Cs2MoSe4 [#62], evaluated at temperature T = 300 K
functional: r²SCAN+rVV10
lattice thermal conductivity κL in the a direction: 0.29 W m-1 K-1
κph ∥ b: 0.47 W m-1 K-1
κ_lat (c axis): 0.29 W m-1 K-1

PbMn2SnO8 [Cmmm], at 600 K
functional: r²SCAN+U
lattice thermal conductivity κL in the a direction: 8.2 W m-1 K-1
κph ∥ b: 5.8 W m-1 K-1
κ_lat (c axis): 12 W m-1 K-1

Rb2LiAsO4 [#36], evaluated at temperature T = 300 K
functional: r²SCAN
lattice thermal conductivity κL in the a direction: 1.2 W m-1 K-1
κph ∥ b: 0.73 W m-1 K-1
κ_lat (c axis): 0.97 W m-1 K-1

CuGaTeS [#9], evaluated at temperature T = 600 K
functional: r²SCAN
lattice thermal conductivity κL in the a direction: 3.6 W m-1 K-1
κph ∥ b: 3.2 W m-1 K-1
κ_lat (c axis): 3.9 W m-1 K-1

EuBi2O4Br [#123], evaluated at temperature T = 600 K
functional: r²SCAN
lattice thermal conductivity κL in the a direction: 4.8 W m-1 K-1
κph ∥ b: 4.8 W m-1 K-1
κ_lat (c axis): 0.89 W m-1 K-1

Yb2O2S [#164], evaluated at temperature T = 300 K
functional: r²SCAN
lattice thermal conductivity κL in the a direction: 17 W m-1 K-1
κph ∥ b: 17 W m-1 K-1
κ_lat (c axis): 9.8 W m-1 K-1

LiRaYS3 [#63], evaluated at temperature T = 300 K
functional: r²SCAN
lattice heat conductivity: 2.9 W m-1 K-1
phonon thermal conductivity of the isotopically pure crystal: 2.9 W m-1 K-1
lattice thermal conductivity at a grain size of 100 nm: 2.0 W m-1 K-1
lattice thermal diffusivity αL: 1.9 mm²/s
ρc_v: 1.53 MJ/(m³ K)
anharmonic phonon linewidth as a percentage of phonon frequency (weighted by heat capacity): 1.8

RbBiTe2 [#166], evaluated at temperature T = 300 K
functional: r²SCAN+rVV10
lattice heat conductivity: 1.6 W m-1 K-1
phonon thermal conductivity of the isotopically pure crystal: 1.6 W m-1 K-1
lattice thermal conductivity at a grain size of 100 nm: 1.4 W m-1 K-1
lattice thermal diffusivity αL: 1.5 mm²/s
ρc_v: 1.07 MJ/(m³ K)
anharmonic phonon linewidth as a percentage of phonon frequency (weighted by heat capacity): 3.1

Gd2Zr2O7 [C2/m], at 300 K
functional: r²SCAN
lattice thermal conductivity κL in the a direction: 5.5 W m-1 K-1
κph ∥ b: 4.5 W m-1 K-1
κ_lat (c axis): 4.7 W m-1 K-1
observed: Gd2Zr2O7 (alloy, Fm-3m): thermal conductivity 1.87 W/(m K) (98.25% dense, 295 K, laser flash); Gd2Zr2O7 (phase not stated): thermal conductivity 1.6 W/(m K)

pyrochlore Dy2Ru2O7, evaluated at temperature T = 300 K
functional: r²SCAN
lattice heat conductivity: 4.7 W m-1 K-1
phonon thermal conductivity of the isotopically pure crystal: 4.7 W m-1 K-1
lattice thermal conductivity at a grain size of 100 nm: 2.7 W m-1 K-1
lattice thermal diffusivity αL: 1.7 mm²/s
ρc_v: 2.71 MJ/(m³ K)
anharmonic phonon linewidth as a percentage of phonon frequency (weighted by heat capacity): 2.9

RbGa3 [#119], evaluated at temperature T = 600 K
functional: r²SCAN
lattice thermal conductivity κL in the a direction: 0.79 W m-1 K-1
κph ∥ b: 0.79 W m-1 K-1
κ_lat (c axis): 0.90 W m-1 K-1

YF3 [#63], evaluated at temperature T = 600 K
functional: r²SCAN
lattice heat conductivity: 3.1 W m-1 K-1
phonon thermal conductivity of the isotopically pure crystal: 3.1 W m-1 K-1
lattice thermal conductivity at a grain size of 100 nm: 2.8 W m-1 K-1
lattice thermal diffusivity αL: 0.95 mm²/s
ρc_v: 3.32 MJ/(m³ K)
anharmonic phonon linewidth as a percentage of phonon frequency (weighted by heat capacity): 5.8

Y6PdBr10 [P-1], at 300 K
functional: r²SCAN+rVV10
lattice heat conductivity: 0.86 W m-1 K-1
phonon thermal conductivity of the isotopically pure crystal: 0.87 W m-1 K-1
lattice thermal conductivity at a grain size of 100 nm: 0.67 W m-1 K-1
lattice thermal diffusivity αL: 0.66 mm²/s
ρc_v: 1.30 MJ/(m³ K)
anharmonic phonon linewidth as a percentage of phonon frequency (weighted by heat capacity): 2.7

kotoite-type Co3(BO3)2, evaluated at temperature T = 300 K
functional: r²SCAN+U
lattice thermal conductivity κL in the a direction: 7.2 W m-1 K-1
κph ∥ b: 6.3 W m-1 K-1
κ_lat (c axis): 6.7 W m-1 K-1

Ba3HfSn2O9 [#164], evaluated at temperature T = 300 K
functional: r²SCAN
lattice thermal conductivity κL in the a direction: 7.3 W m-1 K-1
κph ∥ b: 7.3 W m-1 K-1
κ_lat (c axis): 7.0 W m-1 K-1

NaCl-type CaSe, evaluated at temperature T = 600 K
functional: r²SCAN+rVV10
lattice heat conductivity: 8.2 W m-1 K-1
phonon thermal conductivity of the isotopically pure crystal: 8.5 W m-1 K-1
lattice thermal conductivity at a grain size of 100 nm: 5.6 W m-1 K-1
lattice thermal diffusivity αL: 5.1 mm²/s
ρc_v: 1.59 MJ/(m³ K)
anharmonic phonon linewidth as a percentage of phonon frequency (weighted by heat capacity): 2.1

CrSbSe4 [#12], evaluated at temperature T = 600 K
functional: r²SCAN+rVV10
remark: metallic, and in good metals electrons carry most of the heat; the lattice part leaves out scattering by electrons, so may be too high
lattice thermal conductivity κL in the a direction: 1.1 W m-1 K-1
κph ∥ b: 8.2 W m-1 K-1
κ_lat (c axis): 7.2 W m-1 K-1

Nd3MnAlS7 [#173], evaluated at temperature T = 600 K
functional: r²SCAN
lattice heat conductivity: 1.0 W m-1 K-1
phonon thermal conductivity of the isotopically pure crystal: 1.1 W m-1 K-1
lattice thermal conductivity at a grain size of 100 nm: 0.87 W m-1 K-1
lattice thermal diffusivity αL: 0.58 mm²/s
ρc_v: 1.82 MJ/(m³ K)
anharmonic phonon linewidth as a percentage of phonon frequency (weighted by heat capacity): 5.3

cubic spinel CoFe2O4, evaluated at temperature T = 300 K
functional: r²SCAN+U
lattice heat conductivity: 22 W m-1 K-1
phonon thermal conductivity of the isotopically pure crystal: 23 W m-1 K-1
lattice thermal conductivity at a grain size of 100 nm: 9.4 W m-1 K-1
lattice thermal diffusivity αL: 7.5 mm²/s
ρc_v: 2.98 MJ/(m³ K)
anharmonic phonon linewidth as a percentage of phonon frequency (weighted by heat capacity): 1.7
observed: thermal conductivity 6.28 W/(m K) (inverse spinel, 298 K, approximate)

K4SnTe2Se2 [#62], evaluated at temperature T = 300 K
functional: r²SCAN+rVV10
lattice thermal conductivity κL in the a direction: 0.31 W m-1 K-1
κph ∥ b: 0.47 W m-1 K-1
κ_lat (c axis): 0.37 W m-1 K-1

SrBi2Nb2O9 [Cmc21], at 300 K
functional: r²SCAN
lattice heat conductivity: 1.4 W m-1 K-1
phonon thermal conductivity of the isotopically pure crystal: 1.4 W m-1 K-1
lattice thermal conductivity at a grain size of 100 nm: 1.3 W m-1 K-1
lattice thermal diffusivity αL: 0.57 mm²/s
ρc_v: 2.40 MJ/(m³ K)
anharmonic phonon linewidth as a percentage of phonon frequency (weighted by heat capacity): 6.1

LiCaGaN2 [P21/c], at 300 K
functional: r²SCAN
lattice thermal conductivity κL in the a direction: 7.8 W m-1 K-1
κph ∥ b: 7.2 W m-1 K-1
κ_lat (c axis): 9.4 W m-1 K-1

BaIn2P2 [P21/m], at 600 K
functional: r²SCAN+rVV10
lattice thermal conductivity κL in the a direction: 1.3 W m-1 K-1
κph ∥ b: 2.3 W m-1 K-1
κ_lat (c axis): 0.94 W m-1 K-1

SrYAgTe2S [Cmcm], at 600 K
functional: r²SCAN+rVV10
lattice heat conductivity: 0.89 W m-1 K-1
phonon thermal conductivity of the isotopically pure crystal: 0.89 W m-1 K-1
lattice thermal conductivity at a grain size of 100 nm: 0.74 W m-1 K-1
lattice thermal diffusivity αL: 0.60 mm²/s
ρc_v: 1.49 MJ/(m³ K)
anharmonic phonon linewidth as a percentage of phonon frequency (weighted by heat capacity): 6.4